Crystal	Space group	System	Method	Remark	Result	experiment
CsCl-type YSb	Pm-3m	-	rVV10	doubtful	mean magnitude of the group velocity on the Fermi surface 3.251 10⁵ m/s	-
rhombohedral F₆InMn	R3̄m, no. 166	-	DFT-HSE06	-	DOS near EF (about ±0.2 eV) 0.013 states/eV per atom; maximum spin magnetic moment on a single atom 2.606 Bohr magnetons	-
orthorhombic Ge₂Hf₂PdPt	Pmc2₁, no. 26	-	DFT-PBEsol	-	V/N 16.5 Å^3/atom	-
monoclinic Hg₃Mg₂O₆Zn	C2/m, no. 12	-	DFT-PBEsol	-	heat of formation -1.34 eV per atom	-
tetragonal Ag₂Ta₃	I4/mmm, no. 139	-	r2SCAN+rVV10	-	DOS near EF (about ±0.2 eV) 0.568 states/eV per atom	-
tetragonal CuMnPt₂Sn₂Ti₂	P4̄m2, no. 115	-	DFT-r2SCAN	doubtful	transverse sound velocity vt of the polycrystalline aggregate 1.853 km/s; Debye temperature derived from elastic moduli 246.0 K	-
trigonal O₅Sc₂Zn₂	P3̄m1, no. 164	-	rev-vdW-DF2	-	lattice parameter a 3.163 Å; lattice parameter c 12.00 Å; crystallographic density Dx 4.803 g/cm^3; mean nearest-neighbour distance 2.097 Å	-
orthorhombic AsF₆IrO₂	Cmmm, no. 65	-	r2SCAN+D3(BJ)	-	V/N 13.0 Å^3/atom	-
trigonal Pd₂Zn₃	P3̄m1, no. 164	-	MACE-MPA-0 (machine-learned potential)	-	V/N 16.6 Å^3/atom	-
cubic Ga₂STi₆	Fm3̄m, no. 225	-	DFT-PBEsol	-	bulk modulus B 125 GPa	-
tetragonal Al₂HgPo₄	I4̄, no. 82	+2% isotropic strain within the (001) plane	DFT-PBEsol	-	calculated band gap 0.21 eV	-
Sn4PtS10	C2/m	-	r2SCAN+rVV10	-	heat of formation -0.58 eV per atom	-
CdS	R3m	-	DFT-PBEsol	-	calculated minimum vertical band gap 1.064 eV	CdS (P63mc): band gap = 2.42 eV
hexagonal Pb₃Pd₂	P6₃/mmc, no. 194	-	PET-OMAD-S (machine-learned potential)	-	V/N 23.6 Å^3/atom	-
orthorhombic KS₆U₂	Immm, no. 71	-	MACE-MPA-0 (machine-learned potential)	without LO-TO splitting	top zone-centre optical mode 286 cm-1	-
tetragonal Hf₆Ta	I4/mmm, no. 139	-	DFT-r2SCAN	-	heat of formation 0.14 eV per atom	-
cubic STiZr₃	Pm3̄m, no. 221	-	MACE-MPA-0 (machine-learned potential)	-	bulk modulus B 107 GPa	-
tetragonal AlCu₂Mo	P4/mmm, no. 123	-	DFT-PBEsol	-	second-order elastic constant C13 158.7 GPa; second-order elastic constant C33 205.1 GPa; second-order elastic constant C44 151.6 GPa; polycrystalline Poisson's ratio ν (Hill average) 0.302; isotropic aggregate VP 6.043 km/s; transverse sound velocity vt of the polycrystalline aggregate 3.217 km/s	-
tetragonal In₃Ni₁₂Sn	P4/mmm, no. 123	-	r2SCAN+rVV10	-	heat of formation -0.07 eV per atom	-
trigonal Mg₃Se₂Te₄Zn₃	P3m1, no. 156	-	MACE-MPA-0 (machine-learned potential)	-	bulk modulus B 43 GPa	-
monoclinic C₃In₂N₆	C2/m, no. 12	-	DFT-PBEsol	-	Voigt–Reuss–Hill shear modulus 32.23 GPa; isotropic Young's modulus in the Voigt–Reuss–Hill (VRH) scheme 87.08 GPa; polycrystalline Poisson's ratio ν (Hill average) 0.351; isotropic aggregate VP 5.520 km/s; transverse sound velocity vt of the polycrystalline aggregate 2.645 km/s	-
trigonal CaO₆SnTe	P312, no. 149	-	DFT-HSE06	-	V/N 13.5 Å^3/atom	-
monoclinic Al₂Cl₂SSe	Pm, no. 6	+2.4% [010] uniaxial strain	MN12-SX	-	threshold energy for strong absorption (10 per micrometer) 5.581 eV; optical reflectance for 589 nm light 10.91 %; 589 nm refractive index 1.986; absorption index k at 589 nm 0.000; 193 nm refractive index 2.887; absorption index k at 193 nm 0.503	-
hexagonal uranium(V,VI) oxide	P6̄2m, no. 189	input structure: Amm2 (No. 38)	HSE12s	doubtful: it includes the strain energy of another functional's geometry	energy difference ΔE with respect to the Cmmm phase 74.53 meV per atom	-
tetragonal Ag₂LaO₄	I4₁/a, no. 88	+0.75% isotropic strain within the (001) plane	SG4	-	V/N 13.6 Å^3/atom	-
Ca2BaI6	P-31m	at 1 GPa	DSH	-	calculated minimum vertical band gap 5.808 eV	-
monoclinic Ag₅ClSe₂	C2/m, no. 12	-	PBE0-1/3	-	calculated minimum vertical band gap 3.629 eV	-
cubic Ba₂HfNbO₆	Fm3̄m, no. 225	-	BLYP	-	DOS near EF (about ±0.2 eV) 0.240 states/eV per atom	-
Co3Ni5	P4/mmm	on the lattice of Co3Cu5	HSE12s	-	magnetic moment per atom 1.36 Bohr magnetons per atom	-
cubic BaBiO₆PbSn	F4̄3m, no. 216	-	MACE-MPA-0 (machine-learned potential)	-	heat of formation -1.71 eV per atom	-
tetragonal Cl₃CuNa₂	I4/mmm, no. 139	-	HSEsol	-	calculated minimum vertical band gap 3.763 eV	-
monoclinic C₄HN₅	P2₁/c, no. 14	-	DD-RSH-CAM	-	calculated minimum vertical band gap 7.046 eV	-